- WC-type NbN, using the WN cell parameters: PET-MAD-S 1.6 (machine-learned potential) second-order elastic constant C44 250.0 GPa, VRH Poisson's ratio 0.200, longitudinal wave velocity of the polycrystalline aggregate 8.469 km s⁻¹, polycrystalline shear wave velocity 5.186 km s⁻¹, Debye temperature ΘD from the average sound velocity 787.7 K [experiment: unstrained NbN (hexagonal epsilon-NbN, P63/mmc): Poisson's ratio = 0.272 (ceramic, 300 K, ultrasonic interferometry), longitudinal speed of sound = 8.77 km/s (ceramic, 300 K, ultrasonic interferometry), transverse speed of sound = 4.91 km/s (ceramic, 300 K, ultrasonic interferometry), Debye temperature = 738 K (ceramic, 300 K, from elastic constants, ultrasonic interferometry)]
- Ca2SbF (space group P4/mmm): SevenNet-0 (machine-learned potential) second-order elastic constant C44 16.66 GPa, VRH Poisson's ratio 0.301, longitudinal wave velocity of the polycrystalline aggregate 4.394 km s⁻¹, polycrystalline shear wave velocity 2.344 km s⁻¹, Debye temperature ΘD from the average sound velocity 265.0 K
- Zn4Ga2O7 (space group P6_3/mmc): MACE-MPA-0 (machine-learned potential) second-order elastic constant C44 46.26 GPa, VRH Poisson's ratio 0.359, longitudinal wave velocity of the polycrystalline aggregate 6.095 km s⁻¹, polycrystalline shear wave velocity 2.857 km s⁻¹, Debye temperature ΘD from the average sound velocity 421.4 K
- Hf2TiSiO8 (space group I-4m2): PET-OMat-S (machine-learned potential) second-order elastic constant C44 57.25 GPa, VRH Poisson's ratio 0.336, longitudinal wave velocity of the polycrystalline aggregate 6.821 km s⁻¹, polycrystalline shear wave velocity 3.394 km s⁻¹, Debye temperature ΘD from the average sound velocity 500.0 K
- FeCo9 (space group P-6m2): SevenNet-0 (machine-learned potential) second-order elastic constant C44 68.84 GPa
- Ni2AsSb (space group P-6m2): MACE-MPA-0 (machine-learned potential) second-order elastic constant C44 52.86 GPa
- KBiSn2O6 (space group P4/mmm): MACE-MPA-0 (machine-learned potential) second-order elastic constant C44 64.74 GPa, VRH Poisson's ratio 0.278, longitudinal wave velocity of the polycrystalline aggregate 5.846 km s⁻¹, polycrystalline shear wave velocity 3.244 km s⁻¹, Debye temperature ΘD from the average sound velocity 449.4 K
- Rb2Na2PBr (space group P4mm): PET-MAD-S 1.6 (machine-learned potential) second-order elastic constant C44 7.24 GPa, VRH Poisson's ratio 0.268, longitudinal wave velocity of the polycrystalline aggregate 3.241 km s⁻¹, polycrystalline shear wave velocity 1.826 km s⁻¹, Debye temperature ΘD from the average sound velocity 188.8 K